First-principles data

LiLa$_{4}$CuO$_{8}$ (Cmmm, No. 65) by DFT (LDA) => lattice constant a 5.177 Å, lattice constant b 12.99 Å, lattice constant c 5.170 Å, density 7.200 g/cm³, mean distance to the nearest neighbour 2.107 Å, shortest distance from Cu to its first shell of neighbours 1.794 Å; vs experiment: a = 5.251, b = 13.154, c = 5.252 Å (diffraction, on the paper's own axes)
Zn$_{2}$InGaO$_{5}$ (P6$_{3}$/mmc, No. 194) by DFT (r2SCAN) (remark: doubtful: it includes the strain energy of another functional's geometry) => formation energy -1.85 eV/atom
lanthanum copper oxysulfide (LaCuOS) (P4/nmm, No. 129) by DFT-PBEsol => volume 16.2 Å³/atom; vs experiment: volume 17.00 Å³/atom (diffraction)
PbSbS$_{2}$Br (C2/m, No. 12), +2% strain along the [100] axis, no transverse cell relaxation by WC => mean electron effective mass 0.30 m_e
NbWMoS$_{6}$ (Cm, No. 8), biaxial ε$_{∥}$ = -3%, (010) plane by GFN1-xTB (tight binding) => volume 15.9 Å³/atom
MgAl2N2 (R-3m) by DFT-PBE => hole mass (harmonic mean over directions) 0.726 m_e
AlBN2 (P3m1), at 4 GPa by revPBE => computed smallest direct gap 5.180 eV
zinc-blende hafnium carbide (F$\bar{4}$3m, No. 216) by DFT-PBE => computed smallest direct gap 0.250 eV